Formula, Symmetry, System, Functional, Remark, Calculated Eg [eV], lab value
t-hafnia, -, -, HSE06@PBE, -, 6.45, "HfO2 (monoclinic, P21/c): band gap = 5.8 eV"
Ga4Al4N5P3, "Pm, no. 6", -0.75% axial strain in the [001] direction, DFT-HSE06, "doubtful: the step to a band edge, which was taken from another method's bands, may not hold here", 0.00, -
MgZnO2, "Pmn21, no. 31", -, AM05, -, 1.97, "Mg0.5Zn0.5O (alloy): band gap = 4.5 eV (film, metastable solid solution)"
ilmenite-type MgGeO3, R-3, +0.75% uniaxial strain along [11-20], HSE06@PBE, -, 6.00, "unstrained MgGeO3 (Pbca): optical gap = 5.68 eV (polycrystal, 295 K, diffuse reflectance)"
Al2NP, "R-3m, no. 166", -, DFT-r2SCAN, -, 0.00, -
Bi5SbSeTe8, -, "free-standing 2D crystal, uniaxial strain of -0.75% parallel to the shortest primitive vector", DFT (LDA), -, 0.75, -
Hg2PbS2Se, "I-4m2, no. 119", -, DFT-PBE, -, 0.54, -
Ca2ScNbO6, "Pmm2, no. 25", -, DFT-PBEsol, -, 2.46, -
GeSi5N8, "Pm, no. 6", "biaxial ε∥ = +1.5%, (001) plane", DFT-PBEsol, -, 3.74, -
In4SiGe3O14, R-3m, -1% uniaxial strain along [1-100], DFT-PBE, -, 1.18, -
1H-CaAlSi, P-6m2, -, DFT-PBE, -, 0.00, "band gap = 0 eV (a metal, no gap)"
AgLi5AlSn, "R3m, no. 160", -2.4% axial strain in the [0001] direction, DFT-PBEsol, -, 0.00, -